First-principles data

formula	symmetry	case	functional	remark	result	observed
WGeSi	#123	Sn replacing Ge (Sn<sub>Ge</sub>), 1 in 8	GGA-PBEsol	-	density of states within about 0.4 eV of the Fermi energy 0.212 states/eV per atom	-
ZrTiN	Pmn21	(100) surface, 7.9 Å film	GGA-PBEsol	-	work function φ 2.59 eV	-
Ta<sub>5</sub>NbN<sub>6</sub>	#189	-	MACE-MPA-0 (machine-learned potential)	without LO-TO splitting	highest Γ-point phonon frequency 502 cm^-1	-
AlP (aluminum monophosphide)	-	(110) slab, about 12 Å thick	GGA-PBEsol	-	theoretical energy gap 1.14 eV	-
InGa<sub>3</sub>N<sub>4</sub>	#6	-	HSE06@PBE	-	theoretical widest band gap in the vicinity of the Fermi level 1.932 eV; theoretical ε(lowest unoccupied) − ε(highest occupied) 1.932 eV	InGa3N4 (alloy, P63mc): band gap = 2.55 eV (film, 105 nm, 295 K, optical transmission)
FeCoNi	#44	(0 1 0) facet, 3.5 Å film	LDA	-	⟨d<sub>NN</sub>⟩ 2.357 Å; film thickness measured between the outermost atomic centers 1.670 Å; shortest interatomic distance 2.353 Å	-
InAlAsSb	#156	Sn replacing In (Sn<sub>In</sub>), 1 in 9	GGA-PBEsol	doubtful	ΔE<sub>sub</sub> 0.64 eV	-
Al2GaB3N3P3	P-62m	-	PBE+D3(BJ)	-	bulk modulus B<sub>0</sub> 81 GPa	-